MnGeAs2 (I-42d)
functional: AM05
cell volume per atom: 22.6 Å³/atom

PdSn2 (I41/acd)
functional: r2SCANh
cell volume per atom: 21.6 Å³/atom
measured: volume = 21.37 Å³/atom (diffraction)

hausmannite (manganese(II,III) oxide)
functional: r2SCAN+D3
remark: D3 may have made this false
single-crystal elastic constant C33: 174 GPa
single-crystal elastic constant C44: 49.9 GPa
single-crystal elastic constant C66: 24.6 GPa

filled skutterudite LaOs4Sb12
functional: r2SCAN+D4
E_f: -0.27 eV per atom

rhombohedral potassium magnesium carbonate (R-3m, no. 166)
functional: DFT (PBE)
isotropic shear modulus: 26.1 GPa
polycrystalline elastic modulus E: 66.5 GPa
polycrystalline Poisson's ratio ν: 0.275
single-crystal elastic constant C11: 146 GPa
single-crystal elastic constant C12: 48.2 GPa
single-crystal elastic constant C13: 20.2 GPa

rock-salt LiBr (Fm-3m)
functional: PBEsol, Reuss's bound at 300 K, on the crystal relaxed again in that
bulk modulus K: 24 GPa
measured: bulk modulus = 23.5 GPa (ultrasonic)

orthorhombic nickel sulfate (Cmcm, no. 63)
functional: DFT (PBEsol)
Ni spin magnetic moment ms: 1.55 μB
measured: ordered moment = 2.1 μB (orthorhombic, for Ni, 4.2 K)

NaCl-type yttrium monosulfide
functional: rev-vdW-DF2
longitudinal sound velocity: 5.78 km s⁻¹
speed of sound (shear): 3.08 km s⁻¹
θD: 346 K
measured: longitudinal speed of sound = 5794 m/s (NaCl type, polycrystal), transverse speed of sound = 3181 m/s (NaCl type, polycrystal), Debye temperature = 358 K (single crystal, calorimetric, low-temperature specific heat)

cubic Ni2TiSn (Fm-3m, no. 225)
functional: r2SCAN meta-GGA
net spin moment: 0.00 μB per atom

Zn2SiO4 (R-3)
functional: rVV10
unit cell dimension a: 14.121 Å
lattice parameter c: 9.427 Å
measured: a = 13.94, c = 9.3 Å (willemite, 298 K)

zinc-blende manganese sulfide
functional: revPBE
cell volume per atom: 21.4 Å³/atom
measured: volume = 21.95 Å³/atom (diffraction)

L12 trinickel aluminide
functional: revPBE+D3
Ni spin magnetic moment ms: 0.27 μB
measured: ordered moment = 0.075 μB (cubic Cu3Au type (L1_2), for Ni, magnetisation)